When a neutral bismuth-on-antimony antisite defect (BiSb) in a sheet of BiSbTe3 (relative to the pure elements, supercell of 20 atoms) is calculated with DFT (PBE), the defect formation energy is -0.26 eV.

When the anatase HfO2 (110) surface (film thickness 5.7 Å) is calculated with AM05, the surface energy is 1.54 J/m².

We ran DFT (PBEsol) on monoclinic Ti5MoN6 [C2/m] and found that its density of states within about 0.4 eV of the Fermi level is 0.438 states/eV per atom.

We ran WC on zinc blende MgSe and found that its volume is 26.2 Å³ per atom.

We ran MACE-MPA-0 (machine-learned potential) on monoclinic Nb4AsP3 [C2] and found that its bulk modulus is 203 GPa.

When a two-dimensional structure of orthorhombic TaWS4 [Pmma] (2L) is calculated with PBE+rVV10L, the work function is 5.87 eV.

We ran DFT (r2SCAN) on bismuth on the sulfur site (BiS) in orthorhombic KAuS [Cmcm] (1 out of 8) and found that its net spin moment of the cell is 1 μB and its largest spin moment on one atom is 0.203 μB.

When the trigonal CdHgSSe (11-20) surface [P3m1] (film thickness 4.2 Å) is calculated with DFT-LDA, the mean distance to the nearest neighbour is 2.453 Å, the distance between the film's outermost nuclei is 2.716 Å and the shortest distance between two atoms is 2.418 Å.

When the tetragonal rutile VO2 (100) surface (film thickness 9.1 Å) is calculated with MACE-MPA-0 (machine-learned potential), the surface energy is 0.78 J/m².

We ran DFT (PBEsol) on a (10-10) film of GaSb (about 8 Å thick, with P for the outermost Sb) and found that its electron affinity is 4.70 eV.

When orthorhombic IrNi2Cu [Pmmm] is calculated with PW91, the density of states within about 0.2 eV of the Fermi level is 1.488 states/eV per atom and the mean Fermi velocity is 1.946 10⁵ m/s.

We ran SCAN on monoclinic CdPd7Si4 [Cm] (large pair separation) (remark: doubtful: the cells may differ in a second way, such as a distortion that only some of them made, so their differences needn't come from the stated change) and found that its density of states within about 0.4 eV of the Fermi level is 0.296 states/eV per atom.

When the orthorhombic MgCoO2 (100) surface [Pmn21] (film thickness 6.6 Å) is calculated with PBE+U (remark: not the ground state), the net moment is 0.75 μB per atom.

Experiment gives bulk PtCoO2 (delafossite 3R, R-3m) a band gap of 0 eV (metallic, no gap). We ran PBE+U on the PtCoO2 delafossite (11-20) surface (film thickness 7.0 Å) and found that its computed band gap is 0.00 eV.

We ran r²SCAN+rVV10 on Mg5CdPb6O12 [I4mm] and found that its volume is 17.6 Å³ per atom.

We ran MACE-MPA-0 (machine-learned potential) on monoclinic Hf2Al3NbC6 [C2] and found that its transverse speed of sound in a polycrystal is 3.705 km/s and its elastic Debye temperature is 547.2 K.